PBEsol0 gives CdZnO2 [P-4m2] a calculated smallest valence-to-conduction band gap at the same k-point of 2.041 eV.

DFT (LDA) predicts that orthorhombic Se [#51] (+2.4% biaxial strain parallel to (100)) (remark: doubtful) has an average Fermi velocity of 11.90 10⁵ m/s.

HSE06@PBE gives trigonal SiC [#156] a calculated energy gap of 2.69 eV. Experimentally, SiC (phase not stated) has a band gap of 2.86 eV (298 K, one of two polymorphs).

rev-vdW-DF2 predicts that monoclinic CoPS$_3$ [#12] has an average volume per atom of 17.3 Å³ per atom.

HSE06@PBE gives monoclinic HfSe$_2$ [#14] (-2% biaxial strain parallel to (100)) a calculated energy gap of 1.42 eV. In experiments on unstrained HfSe2 (P-3m1), the band gap is 1.1 eV.

DFT (r2SCAN) predicts that trigonal Ni$_5$Co$_6$Fe [#156] has a mean density of states in a window of roughly ±0.4 eV centred on E$_F$ of 0.805 states/eV per atom, a spin polarisation of the electronic states near the Fermi level of -66.20 % and a highest spin moment of any atom of 2.890 μB.

hybrid DFT (HSE06) gives tetragonal NiO [#129] (lattice parameters set to GeO values) a calculated energy gap of 2.89 eV. When unstrained NiO (rock-salt, Fm-3m) is measured, the band gap is 4.0 eV (approximate, gap for the d states).

DFT-PBE gives hexagonal ZrTaN$_2$ [#174] (lattice parameters set to TaRuN$_2$ values) a mean nearest-neighbor separation of 2.108 angstrom and a mean distance between the Zr site and its first-shell neighbors of 2.136 angstrom.

PET-MAD-S 1.6+D3(BJ) (machine-learned potential) gives monoclinic MoW$_3$S$_4$Se$_4$ [#6] (+0.75% [010] uniaxial strain) an average volume per atom of 19.5 Å³ per atom.

SevenNet-l3i5 (machine-learned potential) predicts that orthorhombic Ti$_3$SrBa$_2$O$_9$ [#65] (-2.4% [100] uniaxial strain) has an E$_{strain}$ of 6.052 meV/atom and an applied uniaxial stress (σ > 0 for tension) of -6.348 GPa.

DFT-PBEsol gives MnZn3 [P4/mmm] a mean density of states in a window of roughly ±0.4 eV centred on E$_F$ of 0.423 states/eV per atom and a highest spin moment of any atom of 2.689 μB. Experimentally, MnZn3 (α) has an ordered moment of 2.5 μB (for Mn, neutron diffraction).

DFT-PBEsol gives rhombohedral GeSi$_2$C$_2$ [#160] (-0.8% biaxial strain parallel to (0001)) an average volume per atom of 12.2 Å³ per atom.